Band gap: theory against experiment

Magnéli phase V4O7
- calculated, DFT-r2SCAN: 0.00 eV
- calculated, PBE0: 2.91 eV
- calculated, DFT-PBEsol: 0.00 eV
- calculated, revTPSS: 0.00 eV
- calculated, DFT-PBE: 0.00 eV
- expt.: 0.15 eV

Sr2GeSe4 (Ama2)
- calculated, GW (G₀W₀@r²SCAN): 3.33 eV
- calculated, DFT-r2SCAN: 2.18 eV
- calculated, DFT (LDA): 1.70 eV
- calculated, DFT-PBE: 1.75 eV
- calculated, DFT-HSE06: 2.75 eV
- expt.: 2.0 eV (optical)

KOs2O6 (Fd-3m)
- calculated, DFT-PBE: 0.00 eV
- calculated, DFT-r2SCAN: 0.00 eV
- calculated, DFT-PBEsol: 0.00 eV
- calculated, DFT-HSE06: 0.00 eV
- calculated, DFT (LDA): 0.00 eV
- expt.: 0 eV (a metal, no gap)

CaPd3O4 (Pm-3n)
- calculated, DFT-r2SCAN: 0.00 eV
- calculated, HSE06 with spin-orbit coupling: 0.26 eV
- calculated, DFT-PBE: 0.00 eV
- calculated, DFT-HSE06: 0.34 eV
- calculated, mBJ: 0.00 eV
- expt.: 0.25 eV (cubic NaPt3O4-type, ceramic, transport measurements)
- expt.: 0.12 eV (NaPt3O4-type, optical spectroscopy)

sphalerite (ZnS)
- calculated, DFT-PBEsol: 2.21 eV
- calculated, GW (G₀W₀@PBE): 3.48 eV
- calculated, DFT-r2SCAN: 2.87 eV
- calculated, DFT-PBE: 2.36 eV
- calculated, DFT (LDA): 2.13 eV
- expt.: 3.54 eV (sphalerite, 298 K)
- expt.: 3.6 eV (sphalerite, at Γ)
- expt.: 3.68 eV (zincblende, 300 K)

BaAg2SiSe4 (I-42m)
- calculated, DFT-HSE06: 1.23 eV
- calculated, DD-RSH-CAM with spin-orbit coupling: 1.69 eV
- calculated, M06-SX: 1.44 eV
- calculated, HSEsol: 1.16 eV
- calculated, DFT-r2SCAN: 0.74 eV
- expt.: 1.83 eV (tetragonal)

GeAs2 (Pbam)
- calculated, DFT-r2SCAN: 1.15 eV
- calculated, DFT-HSE06: 1.30 eV
- calculated, r²SCAN+D3(BJ): 0.75 eV
- calculated, DD-r²SCANH with spin-orbit coupling: 1.35 eV
- calculated, DFT (LDA): 0.40 eV
- expt.: 1.06 eV

cubic antiperovskite Ni3ZnN
- calculated, DFT-PBE: 0.00 eV
- calculated, PBE+rVV10L: 0.00 eV
- calculated, DFT (LDA): 0.00 eV
- calculated, DFT-r2SCAN: 0.00 eV
- calculated, DFT-PBEsol: 0.00 eV
- expt.: 0 eV (perovskite, a metal, no gap)

Heusler Ni2HfSn
- calculated, DFT-PBE: 0.00 eV
- calculated, DFT (LDA): 0.00 eV
- calculated, DFT-r2SCAN: 0.00 eV
- calculated, DFT-PBEsol: 0.00 eV
- calculated, WC: 0.00 eV
- expt.: 0 eV (Heusler, a metal, no gap)

PtBi2 (P31m)
- calculated, DFT-r2SCAN: 0.00 eV
- calculated, DFT-PBEsol: 0.00 eV
- calculated, WC: 0.00 eV
- calculated, DFT (LDA): 0.00 eV
- calculated, DFT-PBE: 0.00 eV
- expt.: 0 eV (trigonal layered, metallic, no gap)

GaTa4Se8 (F-43m)
- calculated, r²SCAN+rVV10: 0.00 eV
- calculated, DFT-PBE: 0.00 eV
- calculated, DFT-r2SCAN: 0.00 eV
- calculated, DFT-PBEsol: 0.00 eV
- expt.: 0.12 eV (cubic lacunar spinel, 300 K, optical conductivity)

cubic Laves phase ScIr2
- calculated, PBE+rVV10L: 0.00 eV
- calculated, DFT-r2SCAN: 0.00 eV
- calculated, DFT-PBE: 0.00 eV
- calculated, mBEEF: 0.00 eV
- calculated, DFT-HSE06: 0.00 eV
- expt.: 0 eV (a metal, no gap)

Ba5In4Te4S7 (Imm2)
- calculated, DFT-HSE06: 2.05 eV
- calculated, PBE0: 2.73 eV
- calculated, DFT-r2SCAN: 1.67 eV
- calculated, DFT-PBEsol: 1.21 eV
- calculated, DFT-PBE: 1.23 eV
- expt.: 2.13 eV (optical absorption edge)

L12 Mn3Ir (Pm-3m)
- calculated, DFT-r2SCAN: 0.00 eV
- calculated, DFT-PBE: 0.00 eV
- expt.: 0 eV (L12 (AuCu3 type), metallic, no gap)

Li3CaMnN3 (R-3)
- calculated, DFT-PBEsol: 0.86 eV
- calculated, DFT-HSE06: 2.75 eV
- calculated, DFT-PBE: 0.94 eV
- calculated, r²SCAN+rVV10: 1.45 eV
- calculated, DFT-r2SCAN: 1.47 eV
- expt.: 1.19 eV (powder, diffuse reflectance)

SbS24I3 (R3m)
- calculated, DFT-HSE06: 3.21 eV
- calculated, r²SCAN+D4: 2.54 eV
- calculated, r²SCAN+rVV10: 2.47 eV
- expt.: 2.52 eV